First-principles data

| formula | symmetry | method | volume [Å³ per atom] | lab value |
|---|---|---|---|---|
| Ta2O5 (tantalum(V) oxide) | C2 | DFT (r2SCAN) | 11.2 | Ta2O5 (Pmmm): volume = 12.73 Å³/atom (diffraction) |
| WO3 (tungstic oxide) | P2_1/c | DFT (r2SCAN) | 13.3 | WO3 (P4/nmm): volume = 13.83 Å³/atom (diffraction) |
| Y5Pt2O12 | C2/m | DFT (r2SCAN) | 13.3 | - |
| SrMo5O8 | P2_1/c | hybrid DFT (HSE06) | 11.5 | - |